First-principles data

WC run on Cs4CuHgAs2 (#12) finished: D(E) averaged from about 0.2 eV below to about 0.2 eV above EF = 0.532 states/eV per atom
GAM run on rock-salt molybdenum mononitride finished: calculated band gap = 0.0 eV; vs measured: band gap = 0 eV (B1, a metal, no gap)
PBEsol run on Ga2SeTe2 (#44) finished: calculated lowest direct band-gap energy E_dir = 0.970 eV; vs measured: Ga2SeTe2 (defect zincblende with ordered vacancy planes, F-43m): band gap = 1.22 eV (optical transmission and reflectance)
PBEsol run on Sr4Zr3TiO12 (P4/mmm), at 2 GPa finished: electron effective mass = 0.68 m_0
SCAN run on Co4P4Se3S (R3), on the lattice of Rh4P4Se3S (remark: doubtful) finished: electron effective mass = 2.48 m_0
GFN1-xTB (tight binding) run on germanium carbide (#156), at 10 GPa (remark: without LO-TO splitting) finished: maximum zone-center phonon frequency (no LO-TO splitting) = 738 cm^-1
PBEsol+DMFT run on Sc2Ti2Ir3 (#166), +1.5% uniaxial strain along [1-100] finished: largest local d moment surviving at long times in the paramagnet = 0.069 Bohr magnetons, largest instantaneous d-shell magnetic moment = 1.556 Bohr magnetons, m*/m_band = 1.055
PBEsol run on Ti4ZrC4 (#87) finished: V/N = 12 Å³ per atom
MACE-MPA-0 (machine-learned potential) run on PtCu6Al7 (#10) (remark: doubtful: it relaxed to a cell whose proportions differ from the given one's by over 8%) finished: ΔHf = -0.3 eV atom⁻¹
PBEsol run on Cd2Be2SeTe3 (#156) finished: ΘD (elastic) = 213.3 K
SevenNet-l3i5 (machine-learned potential) run on La4BiSe2S (#69) finished: polycrystalline shear modulus in the Voigt-Reuss-Hill approximation = 25.25 GPa, E_VRH = 67.45 GPa, Voigt-Reuss-Hill Poisson ratio ν_VRH = 0.336, aggregate compressional wave velocity VP = 3.924 km/s, transverse elastic wave velocity in the polycrystal = 1.951 km/s, ΘD (elastic) = 210.1 K
BEEF-vdW run on Cd4Sb2Se (I4/mmm) finished: V/N = 32 Å³ per atom